DFT results

When K2AuAgS2 in C2/m is calculated with HSE (remark: doubtful: it includes the strain energy of another functional's geometry), the heat of formation is -0.75 eV/atom.
We ran HSEsol on ZrAuIn in F-43m and found that its volume is 21.9 Å3/atom.
We ran rVV10 on ZrNbGeS6 in P3m1 and found that its elastic tensor component C33 is 46.19 GPa, its elastic tensor component C44 is 11.58 GPa and its isotropic Poisson ratio (VRH) is 0.251.
When CaCu5-type SrPt5 is calculated with GGA-PBEsol (remark: without LO-TO splitting), the highest phonon wavenumber at q = 0 (without LO–TO splitting) is 215 cm⁻¹.
We ran GFN1-xTB (tight binding) on Pb7ZnTe8 in Pmmm and found that its volume is 29.6 Å3/atom.
We ran r²SCAN on MgSn4SeTe4 in I4mm (remark: without LO-TO splitting) and found that its highest phonon wavenumber at q = 0 (without LO–TO splitting) is 201 cm⁻¹.
In the lab, unstrained TaNO (P21/c) shows a smallest direct gap of 2.67 eV (powder, optical). When beta-TaNO in P21/c (-0.8% biaxial strain in the (010) plane) is calculated with HSE, the calculated direct band gap is 3.268 eV.
We ran GGA-PBEsol on Mn3Si in Fm-3m (-1.2% uniaxial strain along [001]) (remark: doubtful) and found that its lowest optical phonon frequency at Γ (imaginary shown as negative) is 225.1 cm⁻¹.
When TeO2 in Fdd2 (pressure: 15 GPa) is calculated with HSE, the volume change is -21.84 %.
We ran HSE on V4WAl in P4/mmm and found that its volume is 13.8 Å3/atom.
We ran GGA-PBEsol on ordered Ni2Ge0.5Si0.5 in P4/mmm and found that its N(E) within ~0.2 eV of EF is 0.364 states/eV per atom.
When CaWO4 in I41/a is calculated with DD-r2SCANH, the calculated energy gap is 6.71 eV.
We ran rev-vdW-DF2 on TiTaGe in I4/mmm and found that its volume is 17.2 Å3/atom.
We ran r²SCAN on InGa4AlSb6 in P3m1 (-1.5% uniaxial deformation along [11-20]) and found that its strain energy per atom is 1.772 meV atom⁻¹ and its axial stress under uniaxial loading (tensile positive) is -1.277 GPa.
When Be3ZnSe4 in P-43m (pressure: 12 GPa) is calculated with DFT-LDA, the calculated direct band gap is 2.254 eV.
When TiMo3Si2C6 in P3m1 is calculated with r²SCAN, the N(E) within ~0.4 eV of EF is 0.417 states/eV per atom.